{"formula": "LuFe6Ge6", "sg": "P6/mmm", "xc": "PBE", "maximum local spin moment [μ_B]": 1.880, "measured": "ordered moment = 1.45 μB (powder, for Fe, 295 K, neutron diffraction)"}
{"formula": "trigonal tantalum vanadium chromium carbide (TaVCrC)", "sg": "P-3m1", "xc": "PBEsol", "N(E) within ~0.2 eV of E_F [states/eV per atom]": 0.734}
{"formula": "rhombohedral tungsten rhenium sulfide (WReS4)", "sg": "R3m", "xc": "LAK", "N(E) within ~0.2 eV of E_F [states/eV per atom]": 0.627}
{"formula": "rhombohedral ZnGeN2", "sg": "R3m", "xc": "PBE+D3(BJ)", "elastic tensor component C44 [GPa]": 68.48}
{"formula": "tetragonal ordered Mg0.8Zn0.2O", "sg": "I4/mmm", "xc": "PBEsol", "mean atomic volume [Å³/atom]": 9.4}
{"formula": "delta-WN", "sg": "P-6m2", "case": "uniaxial ε_[1-100] = +3.6%, ε_⊥ = 0", "xc": "PET-MAD-S 1.6 (machine-learned potential)", "ΔE vs. the undeformed cell [meV/atom]": 20.28, "uniaxial normal stress (compression negative) [GPa]": 16.86}
{"formula": "trigonal ordered Ga0.5Al0.5N", "sg": "P3m1", "case": "-1% biaxial strain parallel to (0001)", "xc": "PBEsol", "a [Å]": 3.115, "lattice parameter c [Å]": 15.36, "volumetric mass density [g cm⁻³]": 4.814, "⟨d_NN⟩ [Å]": 1.903, "distance from nitrogen to the closest atom in its first coordination shell [Å]": 1.893, "longest N bond length in the first coordination shell [Å]": 1.958}
{"formula": "tetragonal titanium aluminum nitride (TiAlN2)", "sg": "P4/mmm", "xc": "PET-OMat-S (machine-learned potential)", "compression modulus [GPa]": 222}
{"formula": "trigonal lead silicide (PbSi2)", "sg": "P3m1", "xc": "LAK", "mean atomic volume [Å³/atom]": 27.2}
{"formula": "Sc2Te3", "case": "sheet", "xc": "PBEsol", "EA [eV]": 4.82}
{"formula": "pyrochlore Hg2Nb2O7", "case": "ε_biax = +1% in the (001) plane, all other strains zero", "xc": "MACE-MPA-0 (machine-learned potential)", "minimum optical phonon frequency ω_min at the Γ point (imaginary modes negative) [cm^-1]": -153.5}
{"formula": "hexagonal GeCr4O7", "sg": "P6_3", "xc": "PBE+U", "mean atomic volume [Å³/atom]": 11.5}